## Sr2SnF8 (C2/m)
hybrid DFT (HSE06) results
computed direct band gap: 6.930 eV

## Cs2S2Te (Cmc2_1, No. 36)
hybrid DFT (HSE06) results
computed direct band gap: 2.138 eV

## cadmium indium oxide (P-42m, No. 111)
hybrid DFT (HSE06) results
computed direct band gap: 2.172 eV

## AsO4Ta (I4_1/a, No. 88)
evGW@r2SCAN results
computed direct band gap: 3.560 eV

## Bi2K2MgSr (P-4m2, No. 115)
DFT (LDA) results
computed direct band gap: 0.627 eV

## As2BaCdSr (Cmc2_1, No. 36), (001) in-plane biaxial strain of -2%
DFT (LDA) results
computed direct band gap: 0.433 eV

## Cd2HfO6Sn (R3, No. 146), (0001) in-plane biaxial strain of -1.5%
LC-ωPBE results
computed direct band gap: 9.210 eV

## ScNbO4 (C2/m)
evGW0@r2SCAN results
computed direct band gap: 5.949 eV
measured: ScNbO4 (monoclinic wolframite-type, P2/c): band gap 4.8 eV (powder, UV-vis diffuse reflectance)

## Ga3NO3 (R-3m)
hybrid DFT (HSE06) results
computed direct band gap: 3.449 eV

## antimony selenide bromide (P3m1, No. 156), cell parameters taken from SbSeCl
HSE06+D3(BJ) results
computed direct band gap: 1.070 eV

## Cd4HgS5 (I-4m2, No. 119)
HISS results
computed direct band gap: 2.130 eV

## iridarsenite (iridium diarsenide)
HSEsol results
computed direct band gap: 1.536 eV

## AsInLi (P-3m1, No. 164), cell parameters taken from LiInP
PBEsol+SOC results
remark: doubtful: the gap is so narrow that the bands may be crossed or inverted
computed direct band gap: 0.298 eV

## AuLiO2 (Cmcm, No. 63)
hybrid DFT (HSE06) results
computed direct band gap: 3.022 eV

## GePb2SSe2 (I4mm, No. 107), cell parameters taken from Pb2SnSSe2
hybrid DFT (HSE06) results
computed direct band gap: 1.282 eV

## CsGaInO4Rb (I-4, No. 82)
hybrid DFT (HSE06) results
computed direct band gap: 3.960 eV